Computed values

Ba4Bi2O (space group I4mm)
functional: hybrid DFT (HSE06)
calculated Eg (direct): 1.123 eV

tetragonal KAgSe (space group P4/nmm), applied [001]–[110] shear of +3.6%
functional: DD-r²SCANH
calculated Eg (direct): 1.898 eV

tetragonal Ba2TlSbO6 (space group I4/m), at a pressure of 12 GPa
functional: hybrid DFT (HSE06)
calculated Eg (direct): 2.184 eV

β-PbO (space group Pbcm), +1% biaxial strain in the (100) plane
functional: hybrid DFT (HSE06)
calculated Eg (direct): 3.275 eV
experiment: unstrained PbO (P4/nmm): smallest direct gap = 2.84 eV (300 K, optical absorption)

InAl3Sb3As (space group P3m1)
functional: r²SCAN+D3(BJ)
calculated Eg (direct): 0.160 eV

rhombohedral ordered Cd0.25Zn0.75S0.75Se0.25 (space group R3m), applied [0001]–[11-20] shear of +4.5%
functional: B3PW91
calculated Eg (direct): 2.623 eV

tetragonal ordered AgI0.75Br0.25 (space group I-42m)
functional: HISS
calculated Eg (direct): 2.909 eV

trigonal Ti2ZrS4Se2 (space group P3m1), +0.5% (0001) biaxial strain
functional: r²SCAN+D3(BJ)
remark: doubtful: the gap is so narrow that the bands may be crossed or inverted
calculated Eg (direct): 0.198 eV

trigonal AlSnSe3 (space group P-31m), with the lattice vectors of InSnSe3
functional: rMS-RPBEl
calculated Eg (direct): 0.859 eV

Cd2Zn3S2Se3 (space group R3m)
functional: rev-vdW-DF2
calculated Eg (direct): 0.581 eV

CdMg3STe3 (space group R3m)
functional: MS0
calculated Eg (direct): 2.188 eV

orthorhombic ordered Mg0.25Zn0.75Se0.75Te0.25 (space group Pmm2)
functional: hybrid DFT (HSE06)
calculated Eg (direct): 2.172 eV

tetragonal ordered In0.25Ga0.5Al0.25P (space group P-42m), (001) plane strained biaxially by +1%, remaining dimensions unchanged
functional: DFT (LDA)
calculated Eg (direct): 1.129 eV

cubic Li2TlSb (space group Fm-3m)
functional: hybrid DFT (HSE06)
calculated Eg (direct): 0.360 eV

trigonal ordered Cd0.5Zn0.5S (space group P3m1)
functional: hybrid DFT (HSE06)
calculated Eg (direct): 2.321 eV

trigonal ordered Mg0.5Cd0.25Hg0.25Te (space group P3m1)
functional: M11
calculated Eg (direct): 5.346 eV